DFT results

Task: estimate the PET-MAD-S 1.6 (machine-learned potential) result for monoclinic Hf2ZrSe4S2 (Cm, #8).
Answer: shear sound speed (polycrystalline) 2.197 km s⁻¹ and θ_D from the mean sound velocity 248.3 K

Task: estimate the HSE06 result for AlGa4NPAs3 (Cm).
Answer: m_e* 0.11 m₀

Q: What does SevenNet-0 (machine-learned potential) give for Cu2TlBSe4 (I-4)?
A: The modulus of rigidity (Hill average) is 12.72 GPa, the aggregate Young's modulus Y (VRH) is 35.61 GPa, the highest Γ-point phonon frequency of the simulation cell is 495.5 cm^-1, the mixing energy relative to CuBSe2 and CuTlSe2 in the I-42d structure is 24.49 meV/atom, the isotropic Poisson ratio (VRH) is 0.400 and the polycrystalline longitudinal elastic wave velocity v_l is 3.475 km s⁻¹.

Q: What does PBEsol give for Ba2SrCu3O6 (C2/m) (+1.6% biaxial strain in the (100) plane) (remark: doubtful: the average over energy may be far from the value at the Fermi level itself, and can even change the other way)?
A: The density of states within about 0.4 eV of the Fermi energy is 0.315 states/eV per atom.

Task: estimate the PET-OMat-S (machine-learned potential) result for monoclinic InSbS (P2_1/m, #11).
Answer: formation enthalpy -0.34 eV atom⁻¹

Q: What does r²SCAN+D3(BJ) give for 2H-tin disulfide ((0001) in-plane biaxial strain of -1.5%)?
A: The frequency of the lowest Γ-point optical mode (negative values denote imaginary frequencies) is 211.7 cm^-1, the average lattice thermal conductivity at 300 K is 13.96 W m-1 K-1, the 300 K lattice thermal conductivity (LTC) transverse to the c axis is 19.83 W m-1 K-1, the lattice thermal conductivity in the c direction at 300 K is 2.239 W m-1 K-1 and the isotopically pure lattice thermal conductivity κ_pure at 300 K, averaged over x, y and z is 14.37 W m-1 K-1.
In the lab, SnS2 (P-3m1) shows a thermal conductivity of 3.45 W/(m K) (nanostructure, 16 nm, in the basal plane, 295 K, microfabricated thermoelectric measurement platform).

Task: estimate the PBE0 result for tetragonal RbNaMg2As2 (P4mm, #99) (remark: without LO-TO splitting).
Answer: highest Γ-point phonon frequency 306 cm^-1

Task: estimate the r2SCAN result for tetragonal hafnium oxide (P4_2/nmc, #137).
Answer: frequency of the lowest Γ-point optical mode (negative values denote imaginary frequencies) 68.98 cm^-1, average lattice thermal conductivity at 300 K 4.295 W m-1 K-1, 300 K lattice thermal conductivity (LTC) transverse to the c axis 4.587 W m-1 K-1, lattice thermal conductivity in the c direction at 300 K 3.711 W m-1 K-1 and isotopically pure lattice thermal conductivity κ_pure at 300 K, averaged over x, y and z 4.298 W m-1 K-1
When HfO2 (monoclinic, P21/c) is measured, the thermal conductivity is 1.14 W/(m K). When HfO2 (phase not stated) is measured, the thermal conductivity is 1.67 W/(m K) (311 K) and the thermal conductivity is 1.1 W/(m K) (298 K).

Task: estimate the r2SCAN result for antiperovskite La3InN (Pm-3m, #221).
Answer: bulk modulus 70 GPa

Task: estimate the MACE-MPA-0+D3(BJ) (machine-learned potential) result for rhombohedral HfSn2S3Se3 (R3, #146).
Answer: bulk modulus 31 GPa

Task: estimate the MS2 result for trigonal ZrMoSe3Te (P3m1, #156) (+1.5% [1-100]/[0001] shear strain).
Answer: density of states within about 0.2 eV of the Fermi energy 0.318 states/eV per atom

Task: estimate the PBEsol result for rhombohedral Sc2Pd3Pt (R-3m, #166) (keeping the Sc2Co3Pt lattice).
Answer: frequency of the lowest Γ-point optical mode (negative values denote imaginary frequencies) -105.0 cm^-1

Task: estimate the PET-OMAD-S (machine-learned potential) result for cubic BaMg (Pm-3m, #221).
Answer: volume per atom 39.2 A^3/atom

Task: estimate the GW (G0W0@r²SCAN) result for Rb2PdSe2 (Immm) (on the lattice of Cs2PdSe2).
Answer: calculated E_g (direct) 2.591 eV

Task: estimate the r2SCAN result for tetragonal Y6Zn3HgIn2 (I4mm, #107).
Answer: density ρ 6.575 g cm⁻³, nearest-neighbor distance averaged over all atoms 3.132 Å, unit cell dimension a 5.086 Å, c-axis lattice parameter 22.65 Å, average distance from Zn to its 14 nearest neighbors 3.332 Å and average distance from Hg to its 14 nearest neighbors 3.364 Å

Task: estimate the HSE06 result for hexagonal W2GaC (P6_3/mmc, #194) (under 6 GPa pressure).
Answer: density of states within about 0.2 eV of the Fermi energy 0.401 states/eV per atom

Q: What does HSE06 give for tetragonal lithium peroxide (P4_2/mnm, #136) (-0.8% uniaxial deformation along [100])?
A: The calculated E_g (direct) is 5.950 eV, the energy relative to the unstrained structure is 0.024 meV/atom and the uniaxial normal stress (compression negative) is -0.091 GPa.
Experiment gives unstrained LiO (P63/mmc) an optical gap of 3.0 eV (powder, 295 K, UV/Vis diffuse reflectance).

Q: What does HSE06 give for cubic YMgZnAl (F-43m, #216) (under 1.5 GPa pressure)?
A: The frequency of the lowest Γ-point optical mode (negative values denote imaginary frequencies) is 142.0 cm^-1.

Q: What does PBEsol give for TiO2-II (Pbcn) (+1.2% uniaxial strain along [010])?
A: The energy relative to the unstrained structure is 0.940 meV/atom and the uniaxial normal stress (compression negative) is 2.463 GPa.

Q: What does PBEsol give for tetragonal Fr2AsIBr4 (I4mm, #107)?
A: The stiffness matrix element C13 is 8.33 GPa, the stiffness matrix element C33 is 15.03 GPa, the stiffness matrix element C44 is 7.38 GPa, the isotropic Poisson ratio (VRH) is 0.270, the polycrystalline longitudinal elastic wave velocity v_l is 1.901 km s⁻¹ and the shear sound speed (polycrystalline) is 1.067 km s⁻¹.

Task: estimate the r2SCAN result for orthorhombic lithium stannate (Cmmm, #65) (+1.2% uniaxial deformation along [100]).
Answer: calculated E_gap 3.01 eV

Task: estimate the r2SCAN result for orthorhombic AlBNP (Pmc2_1, #26).
Answer: volume per atom 11.6 A^3/atom

Task: estimate the r2SCAN result for Co4NiPtGa6 (I4/mmm) (remark: doubtful: the cell and its end members may not have kept one structure).
Answer: mixing energy relative to Co2NiGa3 and Co2PtGa3 in the P4/mmm structure -1.909 meV/atom

Task: estimate the HSE06 result for monoclinic SrCa5S6 (C2/m, #12).
Answer: volume per atom 23.9 A^3/atom

Task: estimate the PET-OMAD-S (machine-learned potential) result for orthorhombic Ta3Nb (Cmcm, #63).
Answer: formation enthalpy 0.00 eV atom⁻¹

Task: estimate the HSE06 result for tetragonal FePdP (P4/nmm, #129) (remark: doubtful).
Answer: frequency of the lowest Γ-point optical mode (negative values denote imaginary frequencies) 64.92 cm^-1

Q: What does PBEsol give for rhombohedral CuSn2Sb (R-3m, #166)?
A: The calculated E_gap is 0.00 eV.

Task: estimate the PBEsol result for orthorhombic V5Ge (Cmmm, #65) (under 5 GPa pressure) (remark: without LO-TO splitting).
Answer: highest Γ-point phonon frequency 343 cm^-1

Q: What does OFR2 give for VRu2 (Immm)?
A: The calculated E_gap is 0.00 eV.

Task: estimate the PBEsol result for monoclinic SnSiGe3 (C2/m, #12).
Answer: formation enthalpy 0.04 eV atom⁻¹

Q: What does revTPSS give for zincblende zinc telluride (uniaxial strain ∥ [001]: +2.4%, transverse dimensions constant)?
A: The energy relative to the unstrained structure is 0.045 meV/atom and the uniaxial normal stress (compression negative) is 1.629 GPa.

Q: What does HSE06 give for hexagonal NiSn (P6_3/mmc, #194)?
A: The volume per atom is 16.9 A^3/atom.
Experimentally, NiSn (P63/mmc) has a volume of 18.18 Å³/atom (diffraction).